Simulation summary

* Co2Pd5Cu21 [P4/mmm]: DFT-PBE maximum local spin moment 1.450 Bohr magnetons
* Pb₂TiTaO₆ [P4/mmm], ε_[100] = +0.5%, uniaxial: DFT-PBE (remark: doubtful) maximum local spin moment 0.462 Bohr magnetons
* SrAuNiSn₂ [P4/nmm]: DFT-PBE maximum local spin moment 0.000 Bohr magnetons
* rutile nickel fluoride: DFT-r2SCAN maximum local spin moment 1.739 Bohr magnetons; vs measured: ordered moment 2 μB (tetragonal, for Ni, 23 K)
* K₂Co₂O₃F₂ [Cm]: PBE+U maximum local spin moment 2.920 Bohr magnetons
* HfVN₂F₂ [Pm]: HSE03 maximum local spin moment 0.920 Bohr magnetons
* Y₄FePb₁₂ [Im3̄m]: DFT-PBE maximum local spin moment 2.380 Bohr magnetons
* chromium(III) sulfide (Cr₂S₃) [R3̄]: DFT-r2SCAN maximum local spin moment 2.797 Bohr magnetons; vs measured: ordered moment 1.82 μB (β, for Cr, 4.2 K, Cr III site)
* Mn₂Sb₂Te₅ [P3̄m1], applied [11̄00]–[0001] shear of +4.5%: HSEsol maximum local spin moment 4.482 Bohr magnetons
* RbMnSb [P4/nmm], biaxial ε_∥ = +3%, (001) plane: TASK maximum local spin moment 4.293 Bohr magnetons; vs measured: unstrained RbMnSb (P4/nmm): ordered moment 4.22 μB (for Mn, at 9.9 K, by neutron diffraction)
* K₅MnF₉ [Pmc2₁]: DFT-r2SCAN maximum local spin moment 2.840 Bohr magnetons
* olivine lithium iron arsenate [Pnma]: DFT-HSE06 maximum local spin moment 3.691 Bohr magnetons
* BaP₂Cr₂O₈ [P1]: DFT-r2SCAN maximum local spin moment 3.730 Bohr magnetons
* FeB₂N₃ [R32], biaxial ε_∥ = -0.8%, (0001) plane: rev-vdW-DF2 maximum local spin moment 0.692 Bohr magnetons, elastic strain energy 2.418 meV/atom, average in-plane stress (σ_xx + σ_yy)/2 (tensile > 0) -5.263 GPa
* Be₃CoO₄ [Amm2]: HSEsol (remark: not the ground state) maximum local spin moment 2.450 Bohr magnetons
* Mn₄V₂O₁₃ [Fmmm]: PBE+U maximum local spin moment 3.290 Bohr magnetons
* Cs₄NiGe₂O₇ [P1̄]: PBE+U maximum local spin moment 1.750 Bohr magnetons
* KEuHfNbO₆ [F4̄3m]: HSEsol maximum local spin moment 6.877 Bohr magnetons
* FeP₂F₁₂ [I4̄2d]: PBE+U maximum local spin moment 3.810 Bohr magnetons
* EuRh₆Ge₄ [P6̄m2]: PBE+U maximum local spin moment 6.690 Bohr magnetons
* Cs₂DyCuCl₆ [Fm3̄m]: DFT-HSE06 maximum local spin moment 4.906 Bohr magnetons
* Ni₂Cu₃ [R3̄m], ε_[0001] = +3%, uniaxial: DFT-r2SCAN (remark: doubtful) maximum local spin moment 0.406 Bohr magnetons
* Gd₃Y₂Zn₂ [P6₃/mmc]: PBE+U maximum local spin moment 7.080 Bohr magnetons
* NaCrOF₃ [P2₁]: DFT-r2SCAN maximum local spin moment 2.290 Bohr magnetons
* K₂Mn₄Zn₂O₇ [P4₂/mnm]: PBE+U maximum local spin moment 4.510 Bohr magnetons
* K2Zn2Cr2O7 [Pnn2]: PBE+U maximum local spin moment 2.010 Bohr magnetons
* TiCo2Ni [R-3m]: DFT-PBE maximum local spin moment 0.940 Bohr magnetons
* MnFeGe₂O₆ [C2/c]: PBE+U maximum local spin moment 4.620 Bohr magnetons
* CaCuV₄O₁₂ [P1̄], biaxial ε_∥ = -1.5%, (001) plane: DFT (LDA) maximum local spin moment 0.000 Bohr magnetons
* sodium chromite (NaCrO₂) [C2/m]: rev-vdW-DF2 maximum local spin moment 2.709 Bohr magnetons
* SnNiBr₄, two-dimensional structure: vdW-DF-cx maximum local spin moment 1.377 Bohr magnetons
* rutile MnF2 [P42/mnm]: DFT (LDA) maximum local spin moment 4.812 Bohr magnetons; vs measured: ordered moment 5 μB (rutile, for Mn)